DFT results

Crystal, Space group, Case, Theory, Cell volume per atom [Å^3/atom], experiment
HfSnSe4, P-4m2, -, DFT-PBEsol, 24, -
tetragonal strontium stannate, "I4/mcm, #140", -, SevenNet-l3i5+D3(BJ) (machine-learned potential), 14, SrSnO3 (Pnma): volume 13.07 Å³/atom (diffraction)
palladium monosilicide, "Pm3̄m, #221", external pressure of 1.5 GPa, DFT-PBEsol, 14, PdSi (Pnma) at ambient pressure: volume 14.65 Å³/atom (diffraction)
WTaCN, "Cm, #8", -, DFT-PBEsol, 11, -